Calculated properties

r2SCAN gives InSbTe2 [I41/amd, No. 141] a net spin moment of 0.00 Bohr magnetons per atom. DD-r²SCANH with spin-orbit coupling gives LiSbS2 [Cmc21, No. 36] a computed VBM–CBM gap of 1.96 eV. HSE06 predicts that indium aluminum oxide (InAlO3) [P63/mmc, No. 194] has a computed VBM–CBM gap of 4.06 eV. PBEsol gives titanium monoboride [Pnma, No. 62] a resistivity of a square wire of width 8 nm at 300 K of 14.4 micro-ohm cm. r²SCAN+rVV10 gives P8O17 [Pm, No. 6] a ΔHf of -1.98 eV atom⁻¹. r²SCAN+rVV10 gives ZrHg3Te2Br6 [P-3m1, No. 164] a V/N of 33.4 Å^3/atom. r²SCAN+rVV10 with independent particles and r²SCAN+rVV10's gap gives rubidium gold chloride (Rb4Au3Cl) [Im-3m, No. 229] a high-frequency dielectric constant ε∞ in the independent-particle approximation of 5.59 and a spread in the absorption edge across light polarizations of 0.00 eV. rev-vdW-DF2 gives sodium lanthanum titanate [R3, No. 146] a net spin moment of 0.00 Bohr magnetons per atom. PBEsol gives barium palladium silicide (Ba6Pd2Si) [P-62m, No. 189] (wavelength: 633, thickness: 10) an average 700–1350 nm optical absorption per particle volume for a small spherical nanoparticle in water of 7.3 μm² per μm³ and a ⟨ε2^inter⟩ (λ = 800–2500 nm) of 21.8. HSE06 predicts that Sr4PbSn [P21/m] has a computed smallest direct band-gap energy Eg,dir of 0.50 eV. r2SCAN predicts that rubidium indium molybdate [R-3, No. 148] has a formation energy ΔEcp relative to the most competing phases of 23 meV/atom. Boltzmann equation in PET-OMAD (on a structure that the potential relaxed and DFT didn't) predicts that potassium magnesium phosphide (KMgP) [P4/nmm, No. 129] (temperature: 300) has a MLIP-BTE ⟨κ_lat⟩ at 300 K of 3.50 W/(m K), a MLIP-BTE lattice thermal conductivity κL in the best-conducting direction at 300 K of 4.30 W/(m K), a smallest principal value of the MLIP-based BTE lattice thermal conductivity tensor at 300 K of 1.80 W/(m K), a κph anisotropy ratio (max/min, 300 K, MLFF + BTE) of 2.44, an isotopically pure mean κL at 300 K (MLIP, BTE) of 3.50 W/(m K) and an average phonon broadening relative to mode frequency at 300 K from the BTE with a machine-learning force field of 1.9 %. HSE06 gives potassium palladium oxide (K2PdO2) [Immm, No. 71] a computed smallest direct band-gap energy Eg,dir of 3.55 eV. r²SCAN+rVV10 gives Mn2KAsSe [I4mm, No. 107] a density ρ of 4.27 g/cm^3, a formation energy ΔEcp relative to the most competing phases of -20 meV/atom and a cohesive energy of 3.60 eV atom⁻¹. HSE06 gives hexagonal CsMgCl3 [P63/mmc] a computed VBM–CBM gap of 6.65 eV. Experimentally, it has a band gap of 8.5 eV. r2SCAN predicts that terbium scandium sulfide (TbScS2) [R-3m, No. 166] has a V/N of 19.4 Å^3/atom. a calculation of effective masses (r²SCAN on HSE06+D3's structure, without spin-orbit coupling) gives strontium trisulfide [P-421m, No. 113] a minimum eigenvalue of the hole effective-mass tensor of 2.11 m_e, a hole effective mass in the heaviest direction of 2.30 m_e, a splitting between the top two valence bands at the VBM of 0.00 eV, a smallest vertical gap to the next band up among states near the conduction band edge of 0.21 eV and a minimum energy spacing between the highest and second-highest valence bands near the band edge of 0.00 eV. r²SCAN, averaged at 300 K gives calcium cadmium phosphide (Ca2CdP2) [Cmc21, No. 36] a ⟨mh*⟩ of 0.51 m_e. HSE06 predicts that CaCdSe4C4N4 [I-4, No. 82] has a computed smallest direct band-gap energy Eg,dir of 3.93 eV. the Bethe-Salpeter equation (on r²SCAN's bands) predicts that inverse perovskite lithium barium hydride has a lowest singlet exciton binding energy from the Bethe–Salpeter equation of 0.188 eV, an energy offset ΔE of the lowest optically bright exciton from the lowest singlet state of 0.000 meV, a total oscillator strength of the lowest bright exciton of 1.17 per nm³, a lowest bright exciton oscillator strength for optimally polarised light of 1.2 per nm³ and a singlet–triplet energy gap ΔEST of 25.2 meV. r²SCAN+rVV10 with independent particles and r²SCAN+rVV10's gap, at 589 nm predicts that cesium yttrium cadmium selenide (CsYCdSe3) [Cmcm, No. 63] (gap: own, wavelength: 589, thickness: 500) has a refractive index n at 589 nm (below the direct band gap) of 2.58 and a Δn at 589 nm (for hν < direct Eg) of 0.189. r2SCAN gives YAsS [Pnma, No. 62] a net spin moment of 0.00 Bohr magnetons per atom. HSE06 gives sodium tin iodide (NaSnI3) [R3c, No. 161] a computed smallest direct band-gap energy Eg,dir of 1.93 eV. r2SCAN predicts that potassium lanthanum bismuth oxide (KLaBi2O6) [R3, No. 146] has a V/N of 16.1 Å^3/atom.